Benchmark for Ba3InS4Cl (I4/mcm)

Lattice constant c: calculated: DFT (LDA) 14.19 Å; r²SCAN+D3 14.43 Å; DFT (r2SCAN) 14.49 Å; optB86b-vdW 14.42 Å; AM05 14.37 Å; BEEF-vdW 14.62 Å; LAK 14.64 Å; PBE0 14.45 Å; DFT-PBEsol 14.32 Å; hybrid DFT (HSE06) 14.46 Å; HSE06+D3 14.28 Å; PBE+D3 14.4 Å; SCAN 14.47 Å; rev-vdW-DF2 14.44 Å | measured: 14.381 Å (296 K, diffraction)
Volume: calculated: DFT (r2SCAN) 28.46 Å³/atom; DFT-PBE 28.81 Å³/atom; hybrid DFT (HSE06) 28.38 Å³/atom; vdW-DF3-opt2 27.56 Å³/atom; HSE06+D3 26.78 Å³/atom; optB88-vdW 28.14 Å³/atom; LAK 29.31 Å³/atom; vdW-DF-cx 27.25 Å³/atom; RPBE 30.33 Å³/atom; PBE+D3 27.58 Å³/atom; DFT-PBEsol 27.11 Å³/atom; r²SCAN+D3 27.9 Å³/atom; PBE0 28.33 Å³/atom; revTPSS 28.08 Å³/atom | measured: 27.93 Å³/atom (296 K, diffraction)
Lattice constant a: calculated: vdW-DF3-opt2 8.299 Å; DFT (LDA) 8.142 Å; r²SCAN+D3 8.343 Å; SCAN 8.39 Å; PBE0 8.401 Å; DFT-PBEsol 8.254 Å; r²SCAN0 8.391 Å; BLYP 8.644 Å; MS2 8.376 Å; hybrid DFT (HSE06) 8.406 Å; optB86b-vdW 8.311 Å; DFT (r2SCAN) 8.407 Å; DFT-PBE 8.445 Å; vdW-DF-cx 8.266 Å | measured: 8.361 Å (296 K, diffraction)